Calculated properties

Crystal, Space group, Functional, Largest atom-resolved magnetic moment [μ_B], μ0M [T], Absolute value of the spin polarization at EF [%], Magnetic energy difference ΔE = E_other − EFM (lowest-energy other order) [meV per magnetic atom], measured
EuMgSi, No. 189, r²SCAN, 6.78, 1.15, 96, 21, "EuMgSi (Pnma): ordered moment = 6.74 μB (for Eu, 5.5 K, neutron powder diffraction), saturation moment per atom = 2.3 μB (powder, 3 K, vibrating sample magnetometry)"